Simulation summary

[HSE06] Hg3ZnSe4 in I-42m, #121: computed Eg (direct) = 0.360 eV, orientationally averaged effective hole mass (harmonic average) = 0.085 m0
[HSEsol] ZrSeH2 in R3m, #160: computed Eg (direct) = 0.965 eV
[TASK] BaBi2Al2O7 in R32, #155, -0.75% isotropic strain within the (0001) plane: computed Eg (direct) = 5.032 eV
[GW (G0W0@PBEsol)] CsK4H5 in C2/m, -1.5% biaxial strain in the (001) plane: computed Eg (direct) = 5.088 eV
[LDA] In3AlN4 in P-43m, #215, +2% equibiaxial strain in (001), other strain components zero: computed Eg (direct) = 0.480 eV
[RS-DDH] ScAl2N3 in I-4m2, -2.25% uniaxial strain along [100]: computed Eg (direct) = 3.787 eV
[LAK] Sr3Bi2Se6 in R-3m, #166: computed Eg (direct) = 1.241 eV
[HSE06] ScInGa2N4 in P2/m, #10, uniaxial strain ε = +3% along [001]: computed Eg (direct) = 1.911 eV
[HSE06] K2Pb2S3 in C2/m: computed Eg (direct) = 2.030 eV
[ωB97X] RbRhO2 in R-3m, #166: computed Eg (direct) = 9.099 eV
[DD-RSH-CAM] delafossite AgAlO2 in R-3m, -0.5% biaxial strain in the (0001) plane: computed Eg (direct) = 5.090 eV
[HSE06+D3(BJ)] 2H-tungsten(IV) selenide in P6_3/mmc, #194, uniaxial strain ε = -0.5% along [11-20]: computed Eg (direct) = 1.969 eV; vs measured: unstrained WSe2 (2H, P63/mmc): smallest direct gap = 1.78 eV (single crystal, 117 K, A exciton series limit, n = 2 to 5, thickness above 200 nm, exciton absorption series)
[r2SCAN+SOC] MgTiIrGa in F-43m, #216: computed Eg (direct) = 1.325 eV
[r2SCAN] wurtzite beryllium telluride in P6_3mc, #186, -0.75% isotropic strain within the (11-20) plane: computed Eg (direct) = 3.143 eV; vs measured: unstrained BeTe (F-43m): smallest direct gap = 4.1 eV (298 K)
[PBEsol] Cd2Zn5S5Te2 in R3m, #160 (remark: doubtful: the gap is so narrow that the bands may be crossed or inverted): computed Eg (direct) = 0.075 eV
[RS-DDH] cubic thorium(IV) oxide, -2.25% strain along [111], no Poisson relaxation: computed Eg (direct) = 6.689 eV; vs measured: unstrained ThO2 (Fm-3m): band gap = 5.5 eV (approximate)
[TPSSh] CdBi2HfO6 in R3, #146, lattice parameters set to MgBi2HfO6 values: computed Eg (direct) = 3.918 eV
[HSE12] LiGaF4 in Cmmm, #65: computed Eg (direct) = 8.743 eV
[r2SCAN50] Li2HgSiSe4 in I-4, #82: computed Eg (direct) = 5.482 eV
[PBEsol] LiYSe2 in I41/amd, on the lattice of LiYS2: computed Eg (direct) = 1.072 eV
[HSE06] Mg3ZnO4 in Pmmm, #47, -2.4% isotropic strain within the (001) plane: computed Eg (direct) = 5.652 eV
[HSE06] CsRb3Se2 in P-4m2, #115: computed Eg (direct) = 2.646 eV
[HSE06] InGa4P3As2 in R3m, #160, uniaxial strain ε = +0.5% along [11-20]: computed Eg (direct) = 1.565 eV, energy difference ΔE with respect to the unstrained lattice = 0.214 meV/atom, axial stress under uniaxial loading (tensile positive) = 0.609 GPa
[HSE06] Zn4S2SeTe in Pm, #6, uniaxial strain ε = +0.8% along [100]: computed Eg (direct) = 1.926 eV
[PBE0] Al2CF2 in P-3m1, #164: computed Eg (direct) = 2.924 eV
[vdW-DF-cx] Na2Li2CaP2 in R-3m, #166, lattice parameters set to Na2Li2SrP2 values: computed Eg (direct) = 1.109 eV
[HSE06+D3(BJ)] indium(II) telluride in P-6m2, #187: computed Eg (direct) = 0.984 eV; vs measured: InTe (I4/mcm): band gap = 0.22 eV (polycrystal, optical absorption)
[HSE06] Mg2SnSiN4 in I-42m, at 5 GPa: computed Eg (direct) = 3.415 eV
[HSE06] CuAu-ordered copper indium disulfide in P-4m2, #115: computed Eg (direct) = 1.200 eV; vs measured: CuInS2 (I-42d): band gap = 1.55 eV (bulk)
[PBEsol] CsKPH in P3m1, #156: computed Eg (direct) = 1.350 eV
[GW (G0W0@r2SCAN)] Cs2CaCd2S4 in C2/m, #12: computed Eg (direct) = 3.525 eV
[BEEF-vdW] LiIrTe2 in R-3m, #166: computed Eg (direct) = 0.811 eV